Computed values

formula & symmetry & system & functional & mean atomic volume [Å³/atom] & expt. \\
\hline
Sm3Hg5 & Cmcm & - & r²SCAN & 25.5 & - \\
SnFe$_{3}$Ba$_{4}$O$_{12}$ & No. 204 & - & r²SCAN & 12.9 & - \\
Ru$_{2}$Cs$_{5}$O$_{9}$ & No. 20 & - & r²SCAN & 25.0 & - \\
InAu$_{2}$Sc$_{2}$ & No. 127 & - & r²SCAN & 20.2 & - \\
Mg$_{2}$BaN$_{2}$ & No. 164 & - & r2SCANh & 15.6 & - \\
BeUSi & No. 194 & NM calculation & r²SCAN & 16.3 & - \\
As$_{2}$Cl$_{4}$F$_{6}$ & No. 85 & - & r2SCAN+D4 & 19.0 & - \\
GdSb$_{2}$O$_{4}$Cl & No. 123 & - & r2SCAN+rVV10 & 15.7 & - \\
Cs2CaSn4 & Cmcm & - & PBE & 48.5 & - \\
CuRbBr$_{3}$ & No. 60 & - & r2SCAN+rVV10 & 28.9 & - \\
Sr9FeO10 & C2/m & - & r2SCAN+U & 16.9 & - \\
Co$_{2}$LuB$_{2}$ & No. 139 & - & r²SCAN & 11.0 & - \\
Li$_{2}$SiAs$_{2}$ & No. 9 & - & r²SCAN & 19.2 & - \\
filled skutterudite Ru$_{4}$BaSb$_{12}$ & - & NM calculation & r²SCAN & 24.3 & - \\
IrTeBr & P3m1 & - & r2SCAN+D4 & 25.9 & - \\
Ti$_{2}$Ni$_{2}$Sr$_{4}$O$_{11}$ & No. 123 & - & r²SCAN & 11.9 & - \\
FeBF$_{5}$ & No. 85 & - & r2SCAN+U & 11.6 & - \\
WHgBa$_{2}$O$_{6}$ & No. 87 & - & r²SCAN & 15.1 & - \\
Ti$_{3}$Mn$_{4}$CuO$_{12}$ & No. 1 & - & r²SCAN & 10.4 & - \\
MoFeNi6 & P-6m2 & - & r²SCAN & 11.2 & - \\
AlBO$_{3}$ & No. 15 & - & PBEsol & 7.5 & AlBO3 (R-3c): volume = 7.91 Å³/atom (diffraction) \\
ZrRb$_{3}$F$_{7}$ & No. 42 & NM calculation & PBE0 & 20.0 & - \\
Sr3CaMn2O6(OH)2 & P1 & - & r2SCAN+rVV10 & 12.0 & - \\
Be$_{2}$CuPt & No. 225 & - & PBEsol & 10.4 & - \\
NbMg$_{2}$N$_{3}$ & No. 15 & - & PBE & 10.5 & - \\
PbFCl-type CaClF & - & - & r2SCAN0 & 17.0 & volume = 17.23 Å³/atom (diffraction) \\
PdCs$_{2}$F$_{4}$ & No. 139 & - & r²SCAN & 20.1 & - \\
Cr$_{3}$O$_{4}$ & No. 71 & - & r2SCAN+U & 10.4 & - \\
Ba2ZrTiN4 & P4/nmm & - & r²SCAN & 17.1 & - \\
Nb$_{3}$Ra$_{2}$RbO$_{10}$ & No. 1 & - & HSE06 & 15.1 & - \\
PbBaCs$_{2}$F$_{6}$ & No. 146 & - & r²SCAN & 23.4 & - \\
RuLa$_{2}$P$_{2}$ & No. 129 & - & r²SCAN & 23.9 & - \\